Computed values

| formula | space group | system | theory | remark | average volume per atom [Å3/atom] | measured |
|---|---|---|---|---|---|---|
| Ba<sub>2</sub>ZnS<sub>3</sub> | Pnma | ε<sub>biax</sub> = -0.8% in the (001) plane | hybrid DFT (HSE06) | - | 26.6 | unstrained Ba2ZnS3 (Pnma): volume 26.74 Å³/atom (diffraction) |
| Ni9ZnSb2 | P4/mmm | - | MS0 | doubtful | 11.8 | - |
| Ti<sub>8</sub>CoIr | P2<sub>1</sub>/m | - | PET-MAD-S 1.6 (machine-learned potential) | - | 15.8 | - |
| Zn<sub>6</sub>Te<sub>5</sub>S | I222 | - | DFT (PBEsol) | - | 23.8 | - |
| Au<sub>2</sub>SnSb | P4/mmm | -0.8% [110] uniaxial strain | DFT (r2SCAN) | - | 23.0 | - |
| MoCo2Al | Fm-3m | - | DFT (LDA) | doubtful | 11.9 | - |
| Cd<sub>5</sub>ZnS<sub>2</sub>Te<sub>4</sub> | Cm | ε<sub>biax</sub> = +1.5% in the (001) plane | Stillinger-Weber (force field) | - | 30.3 | - |
| Co<sub>3</sub>Rh<sub>2</sub>PtNi<sub>2</sub> | Cm | - | DFT (r2SCAN) | - | 12.3 | - |
| BeK2F4 | I-42m | - | DFT (r2SCAN) | - | 17.2 | BeK2F4 (Pnma): volume 14.41 Å³/atom (diffraction) |
| K<sub>3</sub>TaSe<sub>4</sub> | I-42m | - | DFT (PBEsol) | - | 40.6 | - |
| Nd2CN2O2 | P-3m1 | - | SevenNet-l3i5 (machine-learned potential) | - | 15.9 | - |
| NiRh2Al3 | P-3m1 | - | PET-OMat-S (machine-learned potential) | - | 13.1 | - |
| 4H-tin disulfide | - | at 8 GPa | r2SCAN+rVV10 | - | 19.9 | - |
| Rb<sub>2</sub>NaCoH<sub>6</sub> | P-3m1 | - | AM05 | - | 17.0 | - |
| ordered Ge<sub>0.2</sub>Sn<sub>0.8</sub>S<sub>0.4</sub>Te<sub>0.6</sub> | I4/mmm | - | PET-MAD-S 1.6 (machine-learned potential) | - | 28.4 | - |
| Sr<sub>2</sub>Ca<sub>2</sub>AsBiO | I4mm | - | DFT (PBEsol) | - | 26.1 | - |
| hexachlorobenzene (C<sub>6</sub>Cl<sub>6</sub>) | - | - | r2SCAN+D3(BJ) | - | 18.3 | - |
| HfTa<sub>2</sub>S<sub>2</sub>Se<sub>4</sub> | P3m1 | ε<sub>biax</sub> = +1.5% in the (0001) plane | rev-vdW-DF2 | - | 23.2 | - |
| Hg<sub>5</sub>Mg<sub>2</sub>Te<sub>7</sub> | R-3m | - | DFT (r2SCAN) | - | 27.9 | - |
| Mo<sub>10</sub>Si<sub>6</sub>C | P-31m | - | DFT (PBEsol) | - | 13.5 | - |
| Sc<sub>3</sub>GeN | Pm-3m | at 3 GPa | r2SCAN+SOC | - | 16.1 | - |
| cubic silicon nitride | - | -0.8% [110] uniaxial strain | hybrid DFT (HSE06) | - | 8.1 | unstrained Si3N4 (P63/m): volume 10.42 Å³/atom (diffraction) |
| PrScSb | I4/mmm | - | DFT (PBEsol) | - | 26.6 | - |
| Sc<sub>4</sub>TiMnCu<sub>6</sub> | P-3m1 | - | DFT (PBEsol) | - | 15.1 | - |
| GeSnSTe | P4/mmm | at 6 GPa | MACE-MPA-0 (machine-learned potential) | - | 24.2 | - |
| PbFe4As10O22 | P-1 | -1% biaxial strain in the (001) plane | rVV10 | not the ground state | 15.0 | unstrained PbFe4As10O22 (P-1): volume 15.02 Å³/atom (diffraction) |
| β-HgS | F-43m | - | vdW-DF3-opt1 | - | 25.9 | volume 25.05 Å³/atom (diffraction) |
| Ce<sub>2</sub>PdIn<sub>8</sub> | P4/mmm | at 2 GPa | DFT (PBEsol) | - | 23.1 | - |
| SiO2 | I41/amd | +1% uniaxial strain along [100] | non-SCC DFTB (tight binding) | - | 19.1 | unstrained SiO2 (P3121): volume 12.56 Å³/atom (diffraction) |
| FePt<sub>2</sub>Ni | P4/mmm | - | MACE-MPA-0 (machine-learned potential) | - | 13.8 | - |
| BePb<sub>3</sub>S<sub>3</sub>Se | Pmmm | - | PET-MAD-S 1.6 (machine-learned potential) | - | 24.2 | - |
| V<sub>2</sub>Hf<sub>2</sub>O<sub>7</sub> | C2/m | - | DFT (r2SCAN) | - | 13.2 | - |